DFT results

TiAlSi (Cmcm), (151) slab by r2SCAN meta-GGA => surface energy γ 1.65 J m-2
cubic lanthanum oxide (Ia-3), Ru at the La position by the study of a defect in HSE06 (with r2SCAN's lattice and size correction) => donor ionisation energy E_C − E_D calculated with HSE06 2.92 eV, defect acceptor ionization energy E_A − E_V calculated with HSE06 3.45 eV, depth of the deepest CTL from the closest band edge (HSE06 hybrid functional) 2.02 eV
ordered In1.5Ga0.5O3 (R-3), neutral Ga vacancy by r2SCAN meta-GGA => vacancy-induced Δμ_tot 1 μ_B
K3Cu2Br6 (I4/mmm) by r2SCAN meta-GGA => bulk modulus 24 GPa
CdInAsS (R3m) by r2SCANh => cell volume per atom 26.9 Å^3/atom
Mo3Rh (Pm-3n), (100) slab by r2SCAN meta-GGA => surface energy γ 2.93 J m-2
CuNbO3 (C2) by r2SCAN meta-GGA => cell volume per atom 14.0 Å^3/atom; vs measured: CuNbO3 (C2/m): volume 13.54 Å³/atom (diffraction)
Y2O2(O2) (C2/m) by DD-r2SCANH with spin-orbit coupling => calculated E_g 6.90 eV
TiVSiC (P-3m1) by r2SCAN meta-GGA => net magnetization 0.00 Bohr magnetons per atom
YSc3O6 (P21/m) by HSE06 hybrid DFT => net magnetization 0.00 Bohr magnetons per atom
BeGeP2 (I-42d) by HSE06 hybrid DFT => calculated minimum direct band gap 1.90 eV, crystal density 3.43 g/cm³, energy relative to competing phases -39 meV per atom
Sr4As2O (I4/mmm) by r2SCAN+rVV10 => formation enthalpy -1.88 eV per atom
Er2PdSi3 (P6/mmm), (10-11) slab by r2SCAN meta-GGA => E_vac − E_F 3.33 eV
SnGe3O8 (Immm) by r2SCAN meta-GGA => elastic shear modulus 125 GPa, modulus of elasticity 319 GPa
pseudobrookite ferric titanate, (011) slab, on: cation by r2SCAN meta-GGA => E_ad of H2O on a metal(loid) cation -1.03 eV, E_ad of NH3 on a metal(loid) cation -1.18 eV, H2O adsorption energy minus NH3 adsorption energy on a metal/metalloid cation 0.15 eV
TbCuZn2 (Cmcm), (010) slab by RPBE => adsorption energy of atomic hydrogen at the GGA-RPBE level -0.37 eV, RPBE E_ad(CH3) 0.59 eV, RPBE adsorption energy difference ΔE_H − ΔE_CH3 -0.97 eV
Sc3Te2S (Immm) by r2SCAN meta-GGA => crystal density 5.10 g/cm³, energy relative to competing phases 91 meV per atom, cohesive energy of the solid 4.79 eV per atom, DOS(E_F) 0.61 per eV per atom
NaSbTe2 (R-3m) by r2SCAN meta-GGA => crystal density 5.23 g/cm³, energy relative to competing phases -26 meV per atom, cohesive energy of the solid 2.58 eV per atom; vs measured: NaSbTe2 (cubic, Fm-3m): density 5.24 g/cm³ (calculated from lattice parameters; quenched, metastable)
CaAl2Si2-type BaMg2As2 by r2SCAN meta-GGA => crystal density 4.14 g/cm³, energy relative to competing phases -122 meV per atom, cohesive energy of the solid 3.39 eV per atom
Hf5Sn3 (P63/mcm), (21-30) slab by r2SCAN meta-GGA => E_vac − E_F 4.49 eV
SrAu3Si2 (Cmcm) by r2SCAN+rVV10 => crystal density 10.57 g/cm³, energy relative to competing phases 16 meV per atom, cohesive energy of the solid 4.31 eV per atom, DOS(E_F) 0.25 per eV per atom
Ca8Mo15O32Se (P1) by r2SCAN+U => formation enthalpy -2.28 eV per atom
YTOS (I4/mmm) by r2SCAN meta-GGA => area-weighted mean surface energy from the Wulff construction 0.63 J m-2, area fraction of the dominant facet family in the Wulff shape 56 %, ECS flatness 2.93, particle elongation (Gibbs–Wulff construction) 1, Wulff shape sphericity Ψ 0.76, formation energy of a 5-nanometer particle -3.106 eV per atom
RbCo2Al9 (P6/mmm) by r2SCAN meta-GGA => cell volume per atom 17.7 Å^3/atom